## orthorhombic PdSi, (1 0 0) facet, 8.3 Å film
DFT (PBE) results
remark: doubtful: it includes the strain energy of another functional's geometry
surface energy: 1.48 J/m2

## strontium fluoride SrF2, slab cut parallel to the (110) plane, about 8 Å thick, with Pb for the outermost Sr
optB88-vdW results
electron affinity: 1.85 eV

## TiVSi4 (P21/m), Cr substituting for V, 1 in 4
DFT (PBE) results
lattice constant a: 6.823 Å
lattice constant b: 3.580 Å
lattice constant c: 6.950 Å
mean distance from the doped site to its 10 nearest neighbours: 2.594 Å
change in volume per atom: -0.235 %

## pyrite-type PtSb2, Bi dopant on a Sb site (Bi_Sb), 6.25% Bi
DFT (PBE) results
density of states within about 0.4 eV of the Fermi level: 0.214 states/eV per atom

## ZnCdSeTe (R3m), (11-20) facet, 4.3 Å film
PET-OMat-S (machine-learned potential) results
surface energy: 0.19 J/m2

## ilmenite-type SnMgO3 (R-3), (0001) facet, 9.4 Å film
PBE+D3(BJ) results
remark: doubtful: it includes the strain energy of another functional's geometry
surface energy: 1.24 J/m2

## alpha-GeSe (Pnma), isolated sheet, 1 layer
DFT (PBE) results
electron affinity: 3.35 eV
measured: GeSe (Pnma): electron affinity 4.27 eV (ionisation energy less the band gap)

## magnesium zinc oxide Mg3ZnO4 (P4/mmm), (1 1 0) facet, 6.3 Å film
DFT (PBEsol) results
electron affinity: 2.49 eV

## AgCd intermetallic, slab cut parallel to the (11-20) plane, about 8 Å thick, with Cu for the outermost Ag
DFT (PBEsol) results
mean distance to the nearest neighbour: 2.686 Å
height between the outermost atoms: 6.004 Å
distance from a replaced site to the nearest atom of the rest of the film: 2.552 Å

## 1T-SnSe2, isolated sheet, 2 layers
HSE06 hybrid DFT results
electron affinity: 5.19 eV
measured: SnSe2 (P-3m1): electron affinity 5.18 eV (n-type)

## HfZrNbS6 (P3m1)
PBE+D3(BJ) results
density of states within about 0.4 eV of the Fermi level: 0.269 states/eV per atom

## diamond-cubic Ge, (1 1 0) facet, 10.1 Å film, hydrogen-capped
DFT-LDA results
surface energy relative to the bulk and H2 molecules: 0.312 J/m²